gallium(III) telluride (Ga2Te3) [Cc, monoclinic], (010) face, 12.9 Å slab; GGA-PBE; valence band maximum below the vacuum level 4.9 eV
3R-molybdenum disulphide [R3m, rhombohedral], isolated sheet, 3 ML; PBE+D3(BJ) (remark: doubtful); valence band maximum below the vacuum level 5.2 eV; vs experimental value: MoS2 (2H monolayer, P63/mmc): ionisation energy 6.02 eV (monolayer, UPS)
cobalt(II) chloride (CoCl2), isolated sheet; PW91; valence band maximum below the vacuum level 6.1 eV
zirconium tin sulfide ZrSnS4 [P2/m, monoclinic], isolated sheet, 5 ML; LAK; valence band maximum below the vacuum level 6.9 eV